DFT results

Y6PSe3S2 (C2/m), (010) surface, 11.8 Å film by r2SCAN meta-GGA => mean distance to the nearest neighbour 2.743 Å, distance between the film's outermost nuclei 10.27 Å, shortest distance between two atoms 2.637 Å
Cd5Se2Te5Zn2 (R3m, rhombohedral), S_Te center (site 1 of 5), 1 in every 15 substituted by HSE12 => calculated widest gap near the Fermi level 1.434 eV, calculated gap between filled and empty levels 1.434 eV
CrSi (P4/nmm), (110) surface, 10.6 Å film by DFT-LDA => work function 4.85 eV; vs expt.: CrSi (P213): work function = 3.47 eV (298 K)
U2Co2Sn (P4/mbm), (100) surface, 10.8 Å film by DFT-LDA => density of states within about 0.2 eV of the Fermi level 2.051 states/eV per atom, spin polarisation near the Fermi level 33.45 %, largest spin moment on one atom 1.474 μB
Ni4Sb2Y (P4_2/mnm, tetragonal) by DFT (PBEsol) (remark: without LO-TO splitting) => top optical phonon 258 cm-1
Hf2MoRu (P4/mmm, tetragonal), Mn_Ru center, 1 in every 8 substituted by r2SCAN+rVV10 => density of states within about 0.4 eV of the Fermi level 0.890 states/eV per atom
(10-10) ordered Sc0.5Ga0.5N surface (R-3m, rhombohedral), 4.5 Å thick film by r2SCAN meta-GGA => electron affinity 2.82 eV
CdCl2SSn (Cmcm, orthorhombic), O_Cl center, 1 in every 12 substituted by r2SCAN+rVV10 => substitution energy 0.97 eV
Co3IrPd2Y8 (Pm, monoclinic) by vdW-DF-C09 => density of states within about 0.4 eV of the Fermi level 0.624 states/eV per atom
(1 1 0) BeCdSe2 surface (I-42d, tetragonal), 6.0 Å thick film by HLE16 => electron affinity 4.28 eV
GeS2 (Fdd2, orthorhombic), Fe_Ge center (site 1 of 2), 1 in every 12 substituted by HSE06 hybrid DFT => lattice constant a 10.63 Å, lattice constant b 22.86 Å, lattice constant c 8.643 Å, mean distance from the doped site to its 4 nearest neighbours 2.251 Å, change in volume per atom 1.064 %
ordered Ba0.75Sr0.25O (Amm2, orthorhombic) by r2SCAN meta-GGA => energy of formation -2.73 eV/atom
Ba3SSe2 (P-3m1, trigonal), neutral S_Se center, 24-atom supercell, elemental reference states by SevenNet-l3i5 (machine-learned potential) => defect formation energy -0.04 eV
(1 0 0) HfPtRuSi2 surface (I-4m2, tetragonal), 7.9 Å thick film by HISS+SOC => calculated band gap 0.00 eV
(1 0 1) AuNb8 surface (I4/mmm, tetragonal), 9.5 Å thick film by MS1 => work function 3.55 eV
(1 1 0) CoV8 surface (I4/mmm, tetragonal), 18.5 Å thick film by HSE06 hybrid DFT (remark: doubtful: it includes the strain energy of another functional's geometry) => surface energy 3.00 J/m2
A15 Mo3Pt (Pm-3n, cubic), Nb_Mo center, 1 in every 24 substituted by HSE06 hybrid DFT => density of states within about 0.4 eV of the Fermi level 0.810 states/eV per atom
V (Im-3m), Ti substituting for V, 12.5% Ti by PBEsol+DMFT => largest lasting moment of a d shell in the paramagnet 0.458 μB, largest instantaneous moment of a d shell 1.972 μB
Ba4In2Te5Se3 (P1) by PET-OMAD-S (machine-learned potential) => bulk modulus 27 GPa
(0 0 1) Au4HfPd4 surface (I4/mmm, tetragonal), 7.8 Å thick film by DFT (PBEsol) => density of states within about 0.2 eV of the Fermi level 0.441 states/eV per atom
C3Ta2Y2 (P-1, triclinic), neutral Y_Ta center, 35-atom supercell, elemental reference states by HSE06 hybrid DFT (remark: doubtful: it includes the strain energy of another functional's geometry) => defect formation energy 1.15 eV
Cr3Si-type AlMo3, Ga_Mo center, 1 in every 24 substituted by HSE06 hybrid DFT => density of states within about 0.4 eV of the Fermi level 0.380 states/eV per atom
Mg2Pd3Si (R-3m, rhombohedral), Bi_Si center, 1 in every 4 substituted by r2SCAN meta-GGA => density of states within about 0.4 eV of the Fermi level 0.271 states/eV per atom
Re3S4TaTe4 (R3m, rhombohedral), As_Te center (next to 3 Re), 1 in every 16 substituted by HSE06 hybrid DFT => density of states within about 0.4 eV of the Fermi level 0.273 states/eV per atom
MgRuO4 (Pnc2), neutral Ru-on-Mg antisite, 24-atom cell, from the pure elements by optB86b-vdW (remark: doubtful: it includes the strain energy of another functional's geometry) => defect formation energy 2.19 eV
HfPd6Sc (P6_3/mmc, hexagonal), neutral Sc_Pd center (site 2 of 2), supercell size: 32 atoms by HSE06 hybrid DFT => density of states within about 0.4 eV of the Fermi level 0.231 states/eV per atom
(0 0 1) CoCrP surface (Pnma, orthorhombic), 9.9 Å thick film by r2SCAN meta-GGA (remark: doubtful) => calculated band gap 0.00 eV
C38-type AlGeMn, Si_Mn center, 1 in every 8 substituted by HSE06 hybrid DFT => density of states within about 0.4 eV of the Fermi level 0.287 states/eV per atom, spin polarisation near the Fermi level -12.42 %, net spin moment of the cell 20.45 μB, largest spin moment on one atom 3.464 μB
4Hb-S2Ta, 2D sheet, 2 monolayers by HSE06+D3(BJ) (remark: doubtful) => work function 6.15 eV; vs expt.: S2Ta (P-3m1): work function = 5.2 eV
(1 0 0) Mo2NbW4 surface (Fmm2, orthorhombic), 7.9 Å thick film by HISS => work function 4.03 eV
zinc-blende BePo (F-43m) by r2SCAN meta-GGA => volume 25.3 Å³/atom
As4La2Ni3Pt (C222, orthorhombic), Co_Ni center (5-fold site), 1 in every 9 substituted by r2SCAN+rVV10 => substitution energy 0.31 eV